Simulation summary

At the DFT (PBEsol) level, trigonal Pb3FeNb2O9 (P-3m1) shows a cell volume per atom of 12.9 Å³ per atom.
At the r2SCAN meta-GGA level, monoclinic MgHg2ZnTe3S (Cm) shows a cell volume per atom of 30.5 Å³ per atom.
According to DFT (PBEsol), tetragonal LaScPt2Zn (I-4m2) (-1.5% (001) biaxial strain) has a cell volume per atom of 20.0 Å³ per atom.
According to vdW-DF2, Pt6SiGe3 (C2/m) has a cell volume per atom of 18.1 Å³ per atom.
According to CAM-B3LYP, antiperovskite Ca3SnO has a cell volume per atom of 22.3 Å³ per atom. In the lab, it shows a volume of 22.59 Å³/atom (diffraction).
At the HSEsol level, orthorhombic InPd2Ga (Cmcm) shows a cell volume per atom of 15.6 Å³ per atom.
According to r²SCAN+D3(BJ)-ATM, ZrTiN2 (R-3m) has a cell volume per atom of 10.7 Å³ per atom.
According to DFT (PBEsol), monoclinic Sr2Pd2Mn2SiGe3 (C2) has a cell volume per atom of 18.7 Å³ per atom.
According to PET-OMat-S (machine-learned potential), rhombohedral InGa3Sb2As2 (R3m) has a cell volume per atom of 28.4 Å³ per atom.
At the HSE06+D3(BJ) level, triclinic CuC2NH2Br (P-1) (-1.2% (010) biaxial strain) shows a cell volume per atom of 13.3 Å³ per atom. When unstrained CuC2NH2Br (P-1) is measured, the volume is 13.89 Å³/atom (120 K, diffraction).
At the r2SCAN meta-GGA level, rhombohedral NaSbS2 (sodium metathioantimonite) (R3m) shows a cell volume per atom of 23.1 Å³ per atom. Measurements on NaSbS2 (P-1) find a volume of 23.95 Å³/atom (diffraction).
At the PET-OMat-S (machine-learned potential) level, orthorhombic CsRbLi4BiSb (Pmm2) shows a cell volume per atom of 32.2 Å³ per atom.
At the r2SCAN meta-GGA level, trigonal Hf3TaAl2C2 (P3m1) shows a cell volume per atom of 15.9 Å³ per atom.
According to PET-OMat-S (machine-learned potential), monoclinic Cd3Al3Bi3SeS2 (Cm) has a cell volume per atom of 30.5 Å³ per atom.
At the r2SCAN meta-GGA level, orthorhombic TiCu2 (Cmcm) shows a cell volume per atom of 13.1 Å³ per atom.
At the r2SCAN meta-GGA level, tetragonal Y2Al (I4/mcm) shows a cell volume per atom of 28.3 Å³ per atom.